optB88-vdW predicts that NaAlSiSe4 (space group I-4) has an atomic volume of 26.3 A^3/atom. r2SCAN predicts that cubic TiAl<sub>3</sub> has an atomic volume of 15.5 A^3/atom. HSE06 predicts that Na2O8IBr (space group I-4m2) has an atomic volume of 16.1 A^3/atom. r2SCAN+rVV10 predicts that monoclinic As<sub>2</sub>TeSeBr<sub>2</sub> (space group Pm) has an atomic volume of 28.0 A^3/atom. r2SCAN+rVV10 gives trigonal SiBi<sub>4</sub>Te<sub>7</sub> (space group P-3m1) (at p = 4 GPa) an atomic volume of 30.3 A^3/atom. PET-OMat-S (machine-learned potential) gives cubic Mn<sub>4</sub>Co<sub>8</sub>ZnIn<sub>3</sub> (space group Pm-3m) (under biaxial strain of -1% in the (110) plane) an atomic volume of 12.6 A^3/atom. PBEsol gives Mg5CoS6 (space group C2/m) an atomic volume of 16.8 A^3/atom. r2SCAN gives orthorhombic ZrV<sub>2</sub>N (space group Cmmm) (at p = 10 GPa) an atomic volume of 12.7 A^3/atom. r2SCAN gives monoclinic MnFe<sub>6</sub> (space group C2/m) (+1% [010] uniaxial strain) (remark: not the ground state; doubtful: it relaxed to a cell whose proportions differ from the given one's by over 8%) an atomic volume of 12.5 A^3/atom. vdW-DF-cx predicts that tetragonal Cu<sub>2</sub>ZnTiSe<sub>4</sub> (space group I-42m) has an atomic volume of 22.4 A^3/atom. MACE-MPA-0 (machine-learned potential) predicts that MnFeCo4Ga2 (space group R-3m) (R-3m order with 50% unlike pairs) has an atomic volume of 11.9 A^3/atom. r2SCAN+rVV10 predicts that triclinic TaVSn<sub>2</sub>Se<sub>8</sub> (space group P-1) has an atomic volume of 24.5 A^3/atom. PBEsol gives orthorhombic Pt<sub>6</sub>GeSi<sub>2</sub> (space group Fmmm) an atomic volume of 15.7 A^3/atom. PBEsol gives cubic Ca<sub>8</sub>Co (space group Fm-3m) (+0.75% [110] uniaxial strain) an atomic volume of 36.4 A^3/atom. r2SCAN+rVV10 predicts that C14H24Sn2 (space group C2/m) has an atomic volume of 10.5 A^3/atom. Experiment gives unstrained Mg3BN3 (P63/mmc) a volume of 12.46 Å³/atom (diffraction). PET-OMat-S (machine-learned potential) predicts that Mg3BN3 (space group P4/mmm) (+1% uniaxial strain along [001]) has an atomic volume of 11.0 A^3/atom.